PBE predicts that MgSiO3 in C2/m has a volume of 10.4 Å³ per atom. Experiment gives MgSiO3 (Pbca) a volume of 10.39 Å³/atom (diffraction).
PBE predicts that the (11$\bar{2}$0) face of ScGaAlN$_{3}$ in P3m1, No. 156 (film 6.4 angstroms in thickness) has a conduction band minimum below the vacuum level of 2.68 eV.
r2SCAN gives I$_{\mathrm{Te}}$ in antifluorite K$_{2}$Te (1-in-8 replacement) (remark: doubtful) an energy of substitution of 0.90 eV.
MACE-MPA-0+D3(BJ) (machine-learned potential) predicts that Zn$_{2}$Sn$_{2}$AsP$_{3}$ in C2, No. 5 has a volume of 23.2 Å³ per atom.
PBE gives the (100) face of CoNi$_{2}$Si$_{6}$ in I4/mmm, No. 139 (film 3.8 angstroms in thickness) a mean density of states in a window of roughly ±0.2 eV centred on E$_{F}$ of 0.398 states/eV per atom.
HSE06@PBE predicts that the (100) face of t-ZrO$_{2}$ (film 7.2 angstroms in thickness) has an E$_{vac}$ − E$_{VBM}$ of 7.08 eV.
PBEsol gives Ru$_{2}$Co$_{3}$Si$_{5}$ in P4/mmm, No. 123 a mean density of states in a window of roughly ±0.4 eV centred on E$_{F}$ of 0.529 states/eV per atom.
MACE-MPA-0 (machine-learned potential) predicts that rhombohedral Bi has a volume of 37.0 Å³ per atom. Experiment gives it a volume of 35.07 Å³/atom (78 K, diffraction).
PBE predicts that SiGe in Pmma has a volume of 22.1 Å³ per atom.
PBE predicts that CsK$_{3}$Pt$_{2}$C$_{4}$ in P3m1, No. 156 has an electron effective mass of 0.31 m_e.
HSE06@PBE predicts that Sb$_{\mathrm{As}}$ in omeiite (OsAs$_{2}$) in Pnnm, No. 58 (1-in-16 replacement) has a calculated max. energy gap near E$_{F}$ of 1.126 eV and a calculated electronic gap between occupied and empty levels of 1.126 eV. In the lab, undoped OsAs2 (Pnnm) shows an optical gap of 0.9 eV (298 K, approximate, diffuse reflectance).
PBEsol gives RuFe$_{2}$Ni in P4/mmm, No. 123 a mean density of states in a window of roughly ±0.2 eV centred on E$_{F}$ of 1.209 states/eV per atom, a mean Fermi velocity ⟨v$_{F}$⟩ of 2.296 10⁵ m/s, a spin polarisation in the vicinity of the Fermi level of -11.21 % and a largest local spin magnetic moment μ$_{spin}$ of 2.243 μB.
HSE03 predicts that O$_{\mathrm{F}}$ in Rb$_{2}$NiF$_{6}$ in Fm$\bar{3}$m, No. 225 (16.7% O doping) has a calculated electronic gap between occupied and empty levels of 0.573 eV, a total magnetic moment per cell of 1 μB and a largest local spin magnetic moment μ$_{spin}$ of 0.830 μB.
r2SCAN predicts that zinc-blende GaN has a volume of 11.4 Å³ per atom. In the lab, GaN (P63mc) shows a volume of 11.52 Å³/atom (diffraction).
LDA predicts that 2H graphite (C) has a volume of 8.5 Å³ per atom. In experiments on it, the volume is 8.82 Å³/atom (diffraction).
r2SCAN gives Hf$_{2}$ZrC$_{2}$N in C2/m, No. 12 a density of 10.91 g/cm^3, an average nearest-neighbor distance of 2.297 Å, a lattice parameter a of 10.84 Å, a b lattice parameter of 3.269 Å, a unit cell dimension c of 9.228 Å and a lattice parameter β (conventional cell) of 115.2 degrees.